{"compound": "PbFI", "system": "two-dimensional crystal, in-plane uniaxial ε = +2%, ⊥ shortest lattice translation", "method": "HSE06", "calculated electronic band gap [eV]": 3.1}
{"compound": "AlGaP2Te4Se4", "space_group": "P1", "system": "under uniaxial strain of +1% in the [100] direction, other dimensions fixed", "method": "PBEsol", "calculated electronic band gap [eV]": 0.4}
{"compound": "Na2CrO4", "space_group": "R-3", "system": "biaxial ε∥ = +1%, (0001) plane", "method": "HSE06", "calculated electronic band gap [eV]": 4.4}
{"compound": "Nb4VC4", "space_group": "I4/m", "system": "constrained to the Nb4ZrC4 lattice", "method": "r2SCAN", "calculated electronic band gap [eV]": 0.0}
{"compound": "ordered Sc0.625Ga0.375N", "space_group": "C222", "method": "HSE06", "calculated electronic band gap [eV]": 2.2}
{"compound": "LuTe", "space_group": "P-6m2", "method": "OFR2", "calculated electronic band gap [eV]": 0.0}
{"compound": "KLuS2", "space_group": "P63/mmc", "method": "HSE06", "calculated electronic band gap [eV]": 3.4, "measured": "KLuS2 (R-3m): optical gap = 4.03 eV (at room temperature, by photoluminescence excitation, on Eu-doped single-crystalline platelets)"}
{"compound": "alpha-WO3", "space_group": "P4/nmm", "system": "sheared by +0.75% between the [001] and [100] axes", "method": "N12-SX", "calculated electronic band gap [eV]": 2.0, "measured": "unstrained WO3 (P21/c): band gap = 2.6 eV"}
{"compound": "TlCdCrCl6", "space_group": "P312", "method": "rMS-RPBEl", "calculated electronic band gap [eV]": 2.4}
{"compound": "Ba2MnO3", "space_group": "P-3m1", "method": "HLE17", "calculated electronic band gap [eV]": 2.4}
{"compound": "BeSe2", "space_group": "P63/mmc", "system": "P = 2 GPa", "method": "PBEsol", "calculated electronic band gap [eV]": 0.0}
{"compound": "Li2MnTeO6", "space_group": "R3", "system": "up-up-down spin configuration", "method": "r2SCAN", "calculated electronic band gap [eV]": 1.7}
{"compound": "Ag2Sn2Te3", "space_group": "P21/c", "method": "BEEF-vdW", "calculated electronic band gap [eV]": 0.0}
{"compound": "Ruddlesden–Popper Li2SrNb2O7", "space_group": "I4/mmm", "method": "GW (G0W0 from r²SCAN)", "calculated electronic band gap [eV]": 3.0}
{"compound": "Ba2AgMg4Al3", "space_group": "P-4m2", "method": "HSE06", "calculated electronic band gap [eV]": 0.0}
{"compound": "MnRuRhGe", "space_group": "F-43m", "method": "PBEsol+DMFT", "calculated electronic band gap [eV]": 0.0}
{"compound": "Cd2Zn3Te2O3", "space_group": "P1", "system": "constrained to the Mg2Zn3Te2O3 lattice", "method": "HSE06", "calculated electronic band gap [eV]": 0.9}
{"compound": "Cs3K2AuSb2", "space_group": "R-3m", "method": "HSE06", "calculated electronic band gap [eV]": 1.6}
{"compound": "α-AgGaO2", "method": "HSE06", "calculated electronic band gap [eV]": 2.0, "measured": "band gap = 2.5 eV (3-layer polytype, powder, diffuse reflectance)"}
{"compound": "Mo3Te4", "space_group": "R-3", "system": "-2% uniaxial strain along [0001]", "method": "PBEsol", "calculated electronic band gap [eV]": 0.0, "measured": "unstrained Mo3Te4 (hR15, R-3): band gap = 0 eV (a metal, no gap)"}
{"compound": "CaO6Cl2", "space_group": "C2/c", "system": "constrained to the CaO6Br2 lattice", "method": "TM", "calculated electronic band gap [eV]": 5.0}
{"compound": "CsVN2", "space_group": "Fd-3m", "system": "+0.5% uniaxial strain along [110]", "method": "r2SCAN", "calculated electronic band gap [eV]": 0.8}
{"compound": "NbVRh6", "space_group": "P-6m2", "system": "constrained to the NbVNi6 lattice", "method": "LDA", "calculated electronic band gap [eV]": 0.0}
{"compound": "rhombohedral Ba2BiTaO6", "system": "sheared by +2.4% between the [1-100] and [0001] axes", "method": "HSE12", "calculated electronic band gap [eV]": 3.9, "measured": "Ba2BiTaO6 (R-3): band gap = 3.2 eV (film, 40 nm, optical absorption)"}